orthorhombic GeS / DD-r²SCANH with spin-orbit coupling / calculated E_gap: 1.74 eV [measured: band gap = 1.8 eV (orthorhombic)]
ordered ZnTe0.5S0.5 in Cm, #8 / HSE06 hybrid DFT / calculated E_gap: 2.15 eV [measured: ZnTe0.5S0.5 (alloy): band gap = 2.36 eV]
Sb2Se2S in R-3m, #166 / HSE06 hybrid DFT / calculated E_gap: 0.31 eV [measured: Sb2Se2S (alloy, Pnma): band gap = 1.25 eV (nanostructure, optical absorption)]
Li8As2Se in Immm, #71 / r²SCAN+rVV10 / calculated E_gap: 1.62 eV
α-RuP4 in P21/c, #14 / HSE06 hybrid DFT / calculated E_gap: 1.48 eV [measured: band gap = 0.38 eV (r, CdP4 type, powder, 300 to 500 K, thermal gap, twice the resistivity activation energy, resistivity vs temperature)]
Na7Sr8Mn8CuH48 in Imm2, #44 / HSE06 hybrid DFT / calculated E_gap: 2.56 eV
Sm2(SeO3)3 in P-1, #2 / HSE06 hybrid DFT (remark: 4f levels left out) / calculated E_gap: 5.27 eV
Cs8Mg3Cd(SeO4)8·24H2O in P-1, #2 / HSE06 hybrid DFT / calculated E_gap: 6.10 eV
beta-GeSe2 in P21/c / HSE06 hybrid DFT / calculated E_gap: 2.44 eV [measured: band gap = 2.5 eV (crystalline)]
monoclinic FeAsO4 / HSE06 hybrid DFT / calculated E_gap: 4.17 eV
Cd2SnO4 in R-3, #148 / HSE06 hybrid DFT / calculated E_gap: 1.96 eV
YZr2N3 in P-3m1 / DFT-LDA / calculated E_gap: 0.00 eV
Ag16Mg8ScGa7F56 in C2/m, #12 / HSE06 hybrid DFT / calculated E_gap: 3.84 eV
LaHo2Si4 in Immm, #71 / r2SCAN meta-GGA (remark: 4f levels left out) / calculated E_gap: 0.00 eV
MgFe2O(AsO4)2 in Pnma, #62 / r²SCAN+U / calculated E_gap: 2.32 eV
BaYCuS3 in Cmcm, #63 / DD-r²SCANH with spin-orbit coupling / calculated E_gap: 2.46 eV
K3GaS3 in P21/c / HSE06 hybrid DFT / calculated E_gap: 3.82 eV
AgZn2O(BO3) in P21/c, #14 / HSE06 hybrid DFT / calculated E_gap: 2.16 eV
Zn3Al2Te6 in C2, #5 / DD-r²SCANH with spin-orbit coupling / calculated E_gap: 2.37 eV
Y2(CN2)NBr in Cmmm / r²SCAN+rVV10 / calculated E_gap: 2.16 eV
NaPr2NbO6 in P21/c, #14 / HSE06 hybrid DFT (remark: 4f levels left out) / calculated E_gap: 5.11 eV
Mn6AlGe in C2/m, #12 / r²SCAN+rVV10 / calculated E_gap: 0.00 eV
Ga2AlTe3 in C2/m / HSE06 hybrid DFT / calculated E_gap: 2.02 eV
ordered BaHf0.5Ti0.5O3 in Fm-3m, #225 / DD-r²SCANH with spin-orbit coupling / calculated E_gap: 4.58 eV [measured: BaHf0.5Ti0.5O3 (alloy, amorphous): optical gap = 4.6 eV (film, direct allowed transition fit, spectroscopic ellipsometry)]